Calculated properties

| formula | symmetry | functional | cell volume per atom [Å3/atom] | expt. |
|---|---|---|---|---|
| cubic NiCr2O4 | - | rigid-ion Morse (force field) | 10.5 | volume = 10.24 Å³/atom (302 K, diffraction) |
| half-Heusler MnNiSb | F-43m | SevenNet-l3i5 (machine-learned potential) | 17.1 | volume = 17.35 Å³/atom (diffraction) |